Calculated properties

Ni2Fe5 (space group C2/m)
functional: PBEsol
length of lattice vector a: 8.235 Å
cell length b: 2.432 Å
length of lattice vector c: 7.692 Å
crystal density: 8.624 g/cm^3
average nearest-neighbor distance: 2.426 Å
β (conventional cell): 97.60 degrees

CuLaS2 (space group P21/c), uniaxial strain ∥ [010]: -1%
functional: PBEsol
length of lattice vector a: 6.534 Å
cell length b: 7.163 Å
length of lattice vector c: 6.851 Å
crystal density: 5.577 g/cm^3
average nearest-neighbor distance: 2.446 Å
shortest center-to-vertex distance in the La coordination polyhedron: 2.835 Å
measured: CuLaS2 (P21/c): a = 6.619, b = 7.31, c = 6.926 Å (diffraction, on the paper's own axes); unstrained CuLaS2 (monoclinic, P21/c): density 5.3 g/cm³ (single crystal, X-ray density)

TaScBa2O6 (space group Pmm2), uniaxial strain ∥ [100]: +1.5%
functional: r2SCAN
length of lattice vector a: 4.165 Å
cell length b: 8.296 Å
length of lattice vector c: 4.111 Å
crystal density: 6.973 g/cm^3
average nearest-neighbor distance: 2.163 Å
shortest center-to-vertex distance in the Ba coordination polyhedron: 2.788 Å

Al11AgV4 (space group P4mm)
functional: PBE
length of lattice vector a: 3.870 Å
length of lattice vector c: 16.04 Å